At the PBE+D3(BJ) level, monoclinic Bi3Sb5 (Cm, No. 8) (Cm-ordered, unlike-pair fraction 58%) shows a ΔE vs. R3m order of 7.850 meV per atom.
According to GFN1-xTB (tight binding), CuAu-ordered AlAs2Ga (P-4m2, No. 115) (biaxial ε_∥ = -1%, (001) plane) has an energy relative to the unstrained structure of 1.215 meV per atom and an average in-plane stress (tensile positive) of -0.869 GPa.
At the PBEsol level, orthorhombic Al2AsGa4P5 (Pmm2, No. 25) (under 3 GPa) shows a d_max from Ga to its first coordination shell of 2.397 Å and a volume change of -3.301 %.
At the PBEsol level, orthorhombic CrLi4MoO8 (Amm2, No. 38) (-0.8% strain applied along the [010] axis) shows a cell parameter a of 6.299 Å, a unit cell dimension b of 5.760 Å, a c-axis lattice parameter of 8.571 Å, a D_calc of 3.244 g/cm3, an average nearest-neighbor distance ⟨d_NN⟩ of 1.783 Å and a shortest bond length from O to its first coordination sphere of 1.643 Å.
At the RPBE level, hexagonal CuSnTi (P6_3mc, No. 186) (remark: doubtful: it includes the strain energy of another functional's geometry) shows a formation enthalpy of -0.16 eV per atom.
At the PBEsol level, trigonal Al2InSb3 (P3m1, No. 156) (+1% strain applied along the [0001] axis) (remark: without LO-TO splitting) shows a maximum zone-center phonon frequency (no LO-TO splitting) of 313 cm^-1.
At the PBE+D3(BJ) level, W2Mo2S7Se (Cm) (+2.4% biaxial strain in the (100) plane) shows an orientationally averaged effective hole mass (harmonic average) of 0.614 m_0, an energy relative to the unstrained structure of 17.12 meV per atom and an average in-plane stress (tensile positive) of 6.221 GPa.
At the PBE level, a nanosheet of Bi2GeSeTe3 shows a CBM effective mass of 0.10 m_0.
According to PBEsol, rhombohedral Al3GaO6 (R3, No. 146) (biaxial ε_∥ = +0.75%, (11-20) plane) (remark: doubtful) has an orientationally averaged effective hole mass (harmonic average) of 1.711 m_0.
At the r2SCAN level, hexagonal AsBr2KSn2 (P-6m2, No. 187) shows a formation enthalpy of -0.83 eV per atom.
At the r²SCAN+rVV10 level, orthorhombic O6Pb2ScTa (Amm2, No. 38) (uniaxially strained by +1% along [001], zero transverse strain) shows a calculated bandgap energy of 3.28 eV.
According to optB86b-vdW, C36 TiCo2 (P63/mmc) (remark: doubtful: it includes the strain energy of another functional's geometry) has a formation enthalpy of -0.34 eV per atom.
According to LDA, vacancy-ordered double perovskite Br6Rb2Sn (Fm-3m, No. 225) (with the lattice vectors of Cs2SnBr6) has a calculated direct band gap of 1.113 eV.
At the MACE-MPA-0 (machine-learned potential) level, orthorhombic Co3FeMn2Ni6 (Pmm2, No. 25) (biaxial ε_∥ = +1.6%, (001) plane) shows an energy relative to the unstrained structure of 4.449 meV per atom and an average in-plane stress (tensile positive) of 3.778 GPa.
At the PBEsol level, rhombohedral GeSi3 (R3m, No. 160) (-2.4% strain applied along the [0001] axis) shows a mean lateral strain ε_lat of 0.446 %.
According to r2SCAN, orthorhombic As2CdGa2 (Cmmm, No. 65) (under 4 GPa) (remark: doubtful) has an electronic density of states near the Fermi level (within about 0.2 eV) of 0.357 states/eV per atom.
According to LDA (VWN), rhombohedral C2WZr (R-3m, No. 166) has an electronic density of states near the Fermi level (within about 0.2 eV) of 0.282 states/eV per atom and a mean Fermi speed of 6.029 10⁵ m/s.
At the PBEsol level, hexagonal FMgNZn (P-6m2, No. 187) (biaxial ε_∥ = -1%, (0001) plane) shows a volume of 11.7 Å³/atom.
At the PBE level, Ba2CaIrO6 (Fm-3m) (+1.6% uniaxial strain along [001]) (remark: not the ground state) shows a magnetization M of 0.29 μB/atom.
Measurements on Ag2O (Pn-3m) find a volume of 17.98 Å³/atom (diffraction). According to LDA, cuprite-type Ag2O has a volume of 16.6 Å³/atom.
According to PBE, TiMo2N3 (P-3m1) has a formation enthalpy of -0.77 eV per atom.
Measurements on ZrSiO4 (phase not stated) find a formation enthalpy of -2033.4 kJ/mol (298 K). At the SevenNet-0+D3(BJ) (machine-learned potential) level, ZrSiO4 (P2) shows a formation enthalpy of -2.96 eV per atom.
At the LDA level, Hg6SSe4Te (P3m1) (remark: doubtful: it includes the strain energy of another functional's geometry) shows a formation enthalpy of -0.16 eV per atom.
At the PBE+D3 level, tetragonal AlCu2InTe4 (I-4, No. 82) (remark: without LO-TO splitting) shows a maximum zone-center phonon frequency (no LO-TO splitting) of 300 cm^-1.
At the r2SCAN level, tetragonal Ba2O6PbSn (P4/mmm, No. 123) (P4/mmm-ordered, unlike-pair fraction 67%) shows a calculated bandgap energy of 0.00 eV.
According to GFN1-xTB (tight binding), orthorhombic CGeSi (Imm2, No. 44) (biaxial ε_∥ = -1%, (001) plane) has a volume of 15.2 Å³/atom.
According to PET-OMat-S+D3(BJ) (machine-learned potential), trigonal Se (P3_121, No. 152) (biaxial ε_∥ = +1.5%, (0001) plane) has an energy relative to the unstrained structure of 1.023 meV per atom and an average in-plane stress (tensile positive) of 0.432 GPa.
According to PBE, orthorhombic CdHgSeTe (Pmm2, No. 25) has a lowest Γ-point phonon frequency excluding acoustic modes (imaginary reported as negative) of 24.43 cm^-1.
Measurements on unstrained GeNi (Pnma) find a volume of 13.40 Å³/atom (diffraction). According to PBE, orthorhombic GeNi (biaxial ε_∥ = -1%, (010) plane) has a volume of 13.6 Å³/atom.
According to r2SCAN, stibiocolumbite (NbO4Sb) (biaxial ε_∥ = +0.5%, (001) plane) (remark: without LO-TO splitting) has a maximum zone-center phonon frequency (no LO-TO splitting) of 900 cm^-1.
At the GW (G0W0 from PBE) level, tetragonal AlN2Sc (P4/mmm, No. 123) shows a calculated direct band gap of 1.819 eV.
According to GFN1-xTB (tight binding), orthorhombic B3InN4 (Imm2, No. 44) has a CBM effective mass of 0.46 m_0.